Simulation summary

When Au1 Sb2 Sn2 (C222, No. 21) (-2.25% strain applied along the [100] axis) is calculated with r²SCAN, the lattice parameter along the a axis is 6.266 Å, the lattice parameter b is 12.50 Å, the c-axis lattice parameter is 6.707 Å, the ρ is 8.573 g/cm3, the average nearest-neighbour interatomic distance is 2.824 Å and the minimum first-shell coordination distance d_min of Sb is 2.824 Å.
When Al6 Nb1 W1 (P4/mmm, No. 123) (at a pressure of 16 GPa) is calculated with r²SCAN, the lattice parameter along the a axis is 3.705 Å, the c-axis lattice parameter is 8.149 Å, the ρ is 6.513 g/cm3 and the average nearest-neighbour interatomic distance is 2.620 Å.
We ran rev-vdW-DF2 on C1 O1 Pb1 Sn1 (P3m1, No. 156) and found that its lattice parameter along the a axis is 3.668 Å, its c-axis lattice parameter is 6.599 Å, its ρ is 7.645 g/cm3 and its average nearest-neighbour interatomic distance is 2.221 Å.
When Co1 Na2 O4 Sn1 (C2/m, No. 12) ((001) in-plane biaxial strain of +1%) is calculated with r²SCAN, the lattice parameter along the a axis is 10.92 Å, the lattice parameter b is 3.144 Å, the c-axis lattice parameter is 5.431 Å, the ρ is 5.203 g/cm3, the average nearest-neighbour interatomic distance is 2.159 Å and the minimum first-shell coordination distance d_min of Co is 2.132 Å.
When As3 Ba1 Co9 P2 (P63/mmc, No. 194) is calculated with GGA-PBE, the lattice parameter along the a axis is 6.850 Å and the c-axis lattice parameter is 10.20 Å.
We ran PBE+D3(BJ) on In1 Sb3 Se2 Te4 (Cm, No. 8) and found that its lattice parameter along the a axis is 19.66 Å, its lattice parameter b is 4.205 Å, its c-axis lattice parameter is 7.208 Å, its ρ is 6.457 g/cm3, its average nearest-neighbour interatomic distance is 2.885 Å and its cell angle beta (conventional cell) is 97.41 °.
When Ge1 Mo1 Si3 Zr1 (Amm2, No. 38) (-2.25% strain applied along the [100] axis) is calculated with GGA-PBEsol, the lattice parameter along the a axis is 4.541 Å, the lattice parameter b is 4.699 Å, the c-axis lattice parameter is 8.355 Å, the ρ is 6.410 g/cm3, the average nearest-neighbour interatomic distance is 2.648 Å and the minimum first-shell coordination distance d_min of Mo is 2.659 Å.
We ran GGA-PBE on Fe7 Mn1 (P2/m, No. 10) ((001) in-plane biaxial strain of +2%) and found that its lattice parameter along the a axis is 2.500 Å, its lattice parameter b is 4.099 Å, its c-axis lattice parameter is 9.193 Å, its ρ is 7.900 g/cm3, its average nearest-neighbour interatomic distance is 2.434 Å and its minimum first-shell coordination distance d_min of Fe is 2.420 Å.
As measured, Al4 Ba1 (Al4 Ba1 type, I4/mmm) at ambient pressure has a = 4.566 Å. As measured, Al4 Ba1 (I4/mmm) at ambient pressure has a density of 3.54 g/cm³ (X-ray density). When Al4 Ba1 (I4/mmm, No. 139) (at a pressure of 2 GPa) is calculated with r²SCAN, the lattice parameter along the a axis is 4.500 Å, the c-axis lattice parameter is 11.23 Å, the ρ is 3.580 g/cm3, the average nearest-neighbour interatomic distance is 2.835 Å, the minimum first-shell coordination distance d_min of Ba is 3.451 Å and the longest Ba–X distance (X = first-shell neighbor) is 3.599 Å.
We ran GGA-PBE on HoReFe11 (Imm2) and found that its lattice parameter along the a axis is 4.673 Å, its lattice parameter b is 8.396 Å and its c-axis lattice parameter is 8.502 Å.
When C1 Li4 O6 Ti1 (C2, No. 5) ((001) in-plane biaxial strain of -3%) is calculated with r²SCAN, the lattice parameter along the a axis is 9.295 Å, the lattice parameter b is 5.223 Å, the c-axis lattice parameter is 5.763 Å, the ρ is 2.600 g/cm3, the average nearest-neighbour interatomic distance is 1.645 Å and the minimum first-shell coordination distance d_min of O is 1.271 Å.
When Co4 Ni1 Si10 (R-3m, No. 166) ((10-10) in-plane biaxial strain of -1.5%) is calculated with GGA-PBE, the lattice parameter along the a axis is 3.818 Å, the c-axis lattice parameter is 45.84 Å, the ρ is 5.026 g/cm3, the average nearest-neighbour interatomic distance is 2.287 Å, the minimum first-shell coordination distance d_min of Si is 2.260 Å and the longest Si–X distance (X = first-shell neighbor) is 2.708 Å.
When Ti2SiGe (P2/m) is calculated with GGA-PBEsol, the lattice parameter along the a axis is 2.824 Å, the lattice parameter b is 3.772 Å, the c-axis lattice parameter is 5.644 Å, the ρ is 5.503 g/cm3, the average nearest-neighbour interatomic distance is 2.603 Å and the cell angle beta (conventional cell) is 99.55 °.
When Al1 B1 N2 (Amm2, No. 38) (at a pressure of 3 GPa) is calculated with rev-vdW-DF2 (remark: doubtful), the lattice parameter along the a axis is 5.260 Å.
When B2 Eu1 Si2 (I4/mcm, No. 140) is calculated with PBE+U, the lattice parameter along the a axis is 6.673 Å and the c-axis lattice parameter is 7.894 Å.
When Ir4 Si4 Ta2 Ti1 Zr1 (Pm, No. 6) is calculated with GGA-PBE, the lattice parameter along the a axis is 6.422 Å, the lattice parameter b is 3.869 Å, the c-axis lattice parameter is 7.336 Å, the ρ is 12.59 g/cm3, the average nearest-neighbour interatomic distance is 2.514 Å and the cell angle beta (conventional cell) is 90.21 °.
We ran GGA-PBEsol on Pb3 Te7 Zr2 (I4/mmm, No. 139) and found that its lattice parameter along the a axis is 5.538 Å, its c-axis lattice parameter is 25.63 Å, its ρ is 7.171 g/cm3 and its average nearest-neighbour interatomic distance is 2.913 Å.
When F6 K2 Na1 Sc1 (P4/mmm, No. 123) ((110) in-plane biaxial strain of -0.8%) is calculated with GGA-PBE, the lattice parameter along the a axis is 6.122 Å, the c-axis lattice parameter is 4.244 Å, the ρ is 2.715 g/cm3, the average nearest-neighbour interatomic distance is 2.237 Å, the minimum first-shell coordination distance d_min of Sc is 1.987 Å and the longest Sc–X distance (X = first-shell neighbor) is 2.122 Å.
When Cd4 Hg1 Se5 (P3m1, No. 156) (ordered P3m1 structure with 20% unlike-atom pairs) is calculated with r²SCAN, the lattice parameter along the a axis is 4.352 Å, the c-axis lattice parameter is 35.48 Å, the ρ is 5.965 g/cm3 and the average nearest-neighbour interatomic distance is 2.661 Å.
As measured, Cr (Im-3m) has a = 2.88 Å and a density of 7.19 g/cm³ (wrought metal). We ran GGA-PBE on alpha-elemental chromium (remark: doubtful) and found that its lattice parameter along the a axis is 2.845 Å, its ρ is 7.496 g/cm3 and its average nearest-neighbour interatomic distance is 2.464 Å.
When Au2 Cr1 F6 (P42/mnm, No. 136) is calculated with PBE+U, the lattice parameter along the a axis is 5.076 Å and the c-axis lattice parameter is 10.69 Å.
In the lab, Al9 Ba1 Co2 (P6/mmm) shows a = 7.91, c = 3.94 Å. When Al9 Ba1 Co2 (P6/mmm, No. 191) is calculated with GGA-PBE, the lattice parameter along the a axis is 7.916 Å and the c-axis lattice parameter is 3.973 Å.
We ran GGA-PBE on HfTiZr2O8 (I-42m) (-0.75% biaxial strain in the (110) plane) and found that its lattice parameter along the a axis is 5.068 Å, its c-axis lattice parameter is 10.43 Å, its ρ is 6.653 g/cm3, its average nearest-neighbour interatomic distance is 1.989 Å, its minimum first-shell coordination distance d_min of O is 1.854 Å and its longest O–X distance (X = first-shell neighbor) is 2.212 Å.
In experiments on unstrained Ge1 Li2 S4 Sr1 (tetragonal, I-42m), a = 6.542, c = 7.751 Å and the density is 3.027 g/cm³ (X-ray density). When Ge1 Li2 S4 Sr1 (I-42m, No. 121) ((001) in-plane biaxial strain of +0.8%) is calculated with LDA, the lattice parameter along the a axis is 6.505 Å, the c-axis lattice parameter is 7.510 Å, the ρ is 3.160 g/cm3, the average nearest-neighbour interatomic distance is 2.371 Å, the minimum first-shell coordination distance d_min of Sr is 3.051 Å and the longest Sr–X distance (X = first-shell neighbor) is 3.090 Å.
We ran GGA-PBEsol on Ge1 Sn1 (F222, No. 22) ((100) in-plane biaxial strain of -2.4%) and found that its lattice parameter along the a axis is 3.111 Å, its lattice parameter b is 7.434 Å, its c-axis lattice parameter is 22.96 Å, its ρ is 7.180 g/cm3, its average nearest-neighbour interatomic distance is 2.722 Å and its minimum first-shell coordination distance d_min of Sn is 2.776 Å.
When O8 Si3 Sn1 (C2/m, No. 12) (-2% strain applied along the [010] axis) is calculated with GGA-PBEsol, the lattice parameter along the a axis is 8.629 Å, the lattice parameter b is 5.568 Å, the c-axis lattice parameter is 4.389 Å, the ρ is 5.215 g/cm3, the average nearest-neighbour interatomic distance is 1.791 Å and the minimum first-shell coordination distance d_min of Si is 1.752 Å.
When Ag12 Sb1 Sn3 (Pmm2, No. 25) is calculated with r²SCAN, the lattice parameter along the a axis is 4.810 Å, the lattice parameter b is 6.056 Å, the c-axis lattice parameter is 10.43 Å, the ρ is 9.689 g/cm3, the average nearest-neighbour interatomic distance is 2.953 Å and the minimum first-shell coordination distance d_min of Sn is 2.958 Å.
We ran GGA-PBEsol on Ni3Sb (P63/mmc) and found that its lattice parameter along the a axis is 5.222 Å, its c-axis lattice parameter is 4.212 Å, its ρ is 9.946 g/cm3, its average nearest-neighbour interatomic distance is 2.559 Å, its minimum first-shell coordination distance d_min of Ni is 2.541 Å and its longest Ni–X distance (X = first-shell neighbor) is 2.680 Å.
As measured, LuAu (Pm-3m) has a = 3.495 Å (CsCl type, 298 K). We ran r²SCAN on B2 LuAu (Pm-3m, No. 221) and found that its lattice parameter along the a axis is 3.508 Å, its ρ is 14.30 g/cm3, its average nearest-neighbour interatomic distance is 3.038 Å, its minimum first-shell coordination distance d_min of Au is 3.038 Å and its longest Au–X distance (X = first-shell neighbor) is 3.038 Å.
When a sheet of O2 Pb1 Sn1 is calculated with GGA-PBE, the lattice parameter along the a axis is 4.153 Å, the lattice parameter b is 7.397 Å, the average nearest-neighbour interatomic distance is 2.220 Å, the geometric thickness (center to center of the outermost atoms) is 2.463 Å, the minimum first-shell coordination distance d_min of Sn is 2.176 Å and the longest Sn–X distance (X = first-shell neighbor) is 2.296 Å.
When Co1 Mo1 Ti1 (Ima2, No. 46) ((100) in-plane biaxial strain of +1.2%) is calculated with GGA-PBEsol, the lattice parameter along the a axis is 4.749 Å, the lattice parameter b is 5.913 Å, the c-axis lattice parameter is 5.944 Å, the ρ is 8.069 g/cm3, the average nearest-neighbour interatomic distance is 2.474 Å and the minimum first-shell coordination distance d_min of Mo is 2.524 Å.
We ran GGA-PBEsol on L11 NiCu and found that its lattice parameter along the a axis is 2.472 Å, its c-axis lattice parameter is 12.21 Å, its ρ is 9.424 g/cm3, its average nearest-neighbour interatomic distance is 2.472 Å and its shortest Ni–X distance (X any atom) is 2.472 Å.